DFT results

monoclinic In₂TaO₅ (Cc) / r2SCAN meta-GGA / volume per atom 13.8 Å³/atom
monoclinic ZrSnO₃ (P2₁/c) / r2SCAN+rVV10 / ρ 5.93 g/cm³ / cohesion energy 6.43 eV per atom
monoclinic Bi₂B₆O₉ (C2) / r2SCAN+rVV10 / net magnetic moment μ 0.00 Bohr magnetons per atom
monoclinic NiInGe (P2₁/m) / r2SCAN meta-GGA / ρ 7.63 g/cm³ / energy relative to the most stable decomposition products 24 meV/atom / cohesion energy 3.81 eV per atom / DOS at the Fermi level 0.34 per eV per atom
Zn3MoO5 (P1) / r2SCAN meta-GGA / volume per atom 11.9 Å³/atom
trigonal BaCa₂P₂ (P3̄m1) / r2SCAN+rVV10 / bulk modulus 44 GPa
Co2MnSiO6 (P2/c) / r2SCAN+U / ρ 4.65 g/cm³
monoclinic CoGe₂S₄ (C2) / r2SCAN meta-GGA / ρ 3.52 g/cm³ / energy relative to the most stable decomposition products 137 meV/atom / cohesion energy 3.77 eV per atom
orthorhombic Al₂SeF₄ (Cmcm) / r2SCAN+rVV10 / volume per atom 15.6 Å³/atom
tetragonal FePdAl₂ (P4/mmm) / r2SCAN meta-GGA / ΔEf -0.58 eV per atom
rhombohedral Zr₃TaN₄ (R3̄m) / r2SCAN meta-GGA / volume per atom 11.7 Å³/atom
hexagonal TiIn₂Sn (P6̄2m) / r2SCAN meta-GGA / ΔEf -0.17 eV per atom
trigonal K₃TlTi₂Nb₂Te₈ (P3̄m1), (0001) surface / r2SCAN meta-GGA / surface energy σ 0.18 J/m²
tetragonal BaMg₂In₂N₄ (I4₁/a) / r2SCAN meta-GGA / volume per atom 15.4 Å³/atom
trigonal Sn₂C (P3̄m1) / r2SCAN meta-GGA / ρ 4.78 g/cm³ / energy relative to the most stable decomposition products 97 meV/atom / cohesion energy 4.61 eV per atom / DOS at the Fermi level 0.11 per eV per atom
cubic cobalt monosulfide (CoS) (F4̄3m), nonmagnetic calculation / r2SCAN meta-GGA / volume per atom 14.9 Å³/atom; vs lab value: CoS (P63/mmc): volume = 12.66 Å³/atom (diffraction)
Mg3Ga2N4 (C2/c) / r2SCAN meta-GGA / net magnetic moment μ 0.00 Bohr magnetons per atom
orthorhombic La₂Re₃O₉ (Imma) / HSE06 hybrid DFT / calculated direct band gap 2.33 eV / ρ 8.86 g/cm³ / energy relative to the most stable decomposition products 103 meV/atom
orthorhombic Ag₂InAlO₄ (Pbcn) / r2SCAN meta-GGA / ΔEf -1.68 eV per atom
monoclinic NaBaBO₃ (C2/m) / r2SCAN meta-GGA / net magnetic moment μ 0.00 Bohr magnetons per atom
hexagonal Ta₆Mo₁₂Ga₅AlB₂₄ (P6̄2m) / r2SCAN meta-GGA / bulk modulus 246 GPa
tetragonal TiSO₄ (P4̄2m) / r2SCAN+U+rVV10 / volume per atom 14.9 Å³/atom
tetragonal Nb₃V₂Mn₇ (P4/mmm), (1 0 1) surface / r2SCAN meta-GGA / work function 3.75 eV
RbAuBr3 (C2/m) / r2SCAN+rVV10 / volume per atom 32.4 Å³/atom; vs lab value: volume = 33.93 Å³/atom (diffraction)
VMn2C (Pnma), (210) surface / r2SCAN meta-GGA / surface energy σ 2.80 J/m²
triclinic magnesium dimolybdate (MgMo₂O₇) (P1̄) / r2SCAN meta-GGA / net magnetic moment μ 0.00 Bohr magnetons per atom
tetragonal MnTaN (P4/nmm), j: 1.0, double counting: following, bands: r2scan, kelvin: 600 / r2SCAN+DMFT at 600 K with J = 1 eV / minimum of the magnetic-ion character at the VBM and at the CBM (DMFT, 0 if gapless or if the gap is set by a wide band) 0.00 %
CuGe2O5 (Pnnm) / r2SCAN meta-GGA / calculated direct band gap 1.10 eV
orthorhombic gallium orthoarsenate (GaAsO₄) (Pnc2) / r2SCAN+rVV10 / ρ 6.23 g/cm³ / cohesion energy 4.58 eV per atom; vs lab value: GaAsO4 (hexagonal, P3121): density = 4.2 g/cm³
rhombohedral NaIrO₂ (R3̄m) / r2SCANh / net magnetic moment μ 0.00 Bohr magnetons per atom
Ca3WInAs5 (P1) / r2SCAN meta-GGA / calculated Eg 0.00 eV
HfWSi (Pnma), (102) surface / r2SCAN meta-GGA / surface energy σ 2.82 J/m²